We ran optB88-vdW on Ta₂GaGe in #194 and found that its volume per atom is 18 A^3/atom.
We ran r2SCAN+D3(BJ) on Ti₄SnS₁₀ in #12 and found that its mean bond length between the Ti site and its 6 nearest neighbours is 2.429 angstrom.
When rhombohedral lanthanum iron oxide (ε_[112̄0] = +1%, uniaxial) is calculated with PBEsol, the largest local spin magnetic moment μ_spin is 2.429 Bohr magnetons. As measured, unstrained LaFeO3 (orthorhombic perovskite, Pnma) has an ordered moment of 4.6 μB (for Fe).
When fcc copper is calculated with r2SCAN, the volume per atom is 11 A^3/atom. When it is measured, the volume is 11.83 Å³/atom (diffraction).
We ran MACE-MPA-0 (machine-learned potential) on Cu₃AgO₄ in #3 and found that its bulk elastic modulus is 117 GPa.
When NaMgSb in #129 is calculated with PBEsol (remark: doubtful), the average high-frequency dielectric constant is 9.444 and the long-wavelength index of refraction (isotropic average) is 3.073.
When Zr₂Cr₂CN₃ in #44 (ferromagnetic order) is calculated with TM, the computed electronic band gap is 0.0 eV.
When Sc2Bi2TeSe in P4mm is calculated with PET-OMAD-S (machine-learned potential), the E_f is -0.8 eV/atom.